Mg2GeSiO6 (space group R3), R3 order with 12% unlike pairs by DFT (r2SCAN) (remark: doubtful: it includes the strain energy of another functional's geometry) => ΔE relative to the R3 ordered structure (25% unlike pairs) 126.7 meV per atom
cubic CrHg6 (space group Fm-3m, cubic) by DFT (PBEsol) => DOS within ~0.2 eV of EF 0.546 states/eV per atom, spin polarization P close to the Fermi level 18.14 %, max. atomic spin moment ms 3.678 μ_B
IrCo2Pt (space group I-4m2) by DFT (PBEsol) => a-axis length 3.666 angstrom, cell parameter along the c axis 7.449 angstrom, volumetric mass density 16.76 g cm⁻³, average nearest-neighbor distance ⟨dNN⟩ 2.592 angstrom, shortest Pt–X distance (X in the first shell) 2.592 angstrom, longest Pt bond length in the first coordination shell 2.613 angstrom
tetragonal lead(II) titanate (space group P4mm, tetragonal), +3.6% (001) biaxial strain, out-of-plane dimension fixed by DFT (LDA) (remark: without LO-TO splitting) => highest phonon wavenumber at q = 0 (without LO–TO splitting) 624 cm^-1; vs experiment: unstrained PbTiO3 (tetragonal perovskite, P4mm): highest zone-centre phonon = 626.8 cm⁻¹ (ceramic, 300 K, unpolarised Raman)
monoclinic HfZr3Ti2N6 (space group Cm, monoclinic) by DFT (PBEsol) => DOS within ~0.4 eV of EF 0.375 states/eV per atom, shear modulus (VRH average) 168.7 GPa, Hill-averaged Young's modulus 418.9 GPa
Cs2PbClF6 (space group Fm-3m) by TPSS (remark: doubtful: it includes the strain energy of another functional's geometry) => ΔEf -1.97 eV/atom
triclinic LiBiV4O12 (space group P-1, triclinic), at 5 GPa by PBE0 => theoretical energy gap 3.17 eV
tetragonal LuBa2Cu3O6 (space group P4/mmm, tetragonal), +2.4% axial strain in the [001] direction by DFT (r2SCAN) (remark: doubtful) => DOS within ~0.4 eV of EF 0.227 states/eV per atom
hcp lutecium by PET-OMat-S (machine-learned potential) => average volume per atom 29.5 Å³/atom; vs experiment: volume = 29.50 Å³/atom (diffraction)
monoclinic CrZnSSe (space group Cm, monoclinic) by DFT (PBE) (remark: not the ground state) => average distance from the Cr site to its 4 nearest neighbors 2.411 angstrom
trigonal MgZn3O4 (space group P3m1, trigonal), +3% equibiaxial strain in (0001) by DFT (PBE) => a-axis length 3.391 angstrom, cell parameter along the c axis 20.38 angstrom, volumetric mass density 4.654 g cm⁻³, average nearest-neighbor distance ⟨dNN⟩ 2.022 angstrom, shortest O–X distance (X in the first shell) 2.013 angstrom, longest O bond length in the first coordination shell 2.035 angstrom
hexagonal niobium monophosphide (space group P-6m2, hexagonal) by DFT (r2SCAN) => average volume per atom 16.0 Å³/atom
rhombohedral InNbS4 (space group R-3m, rhombohedral) by WC => DOS within ~0.2 eV of EF 0.471 states/eV per atom
trigonal InGa3B2N6 (space group P3m1, trigonal) by SCAN (remark: doubtful: it includes the strain energy of another functional's geometry) => ΔEf -0.27 eV/atom
MoSeTe, sheet by DFT (PBEsol) (remark: doubtful: the gap is so narrow that the bands may be crossed or inverted) => theoretical min. direct gap 0.266 eV
O3-nickel(IV) oxide, +2.4% (0001) biaxial strain, out-of-plane dimension fixed by DFT (LDA) => electron effective mass 0.97 m0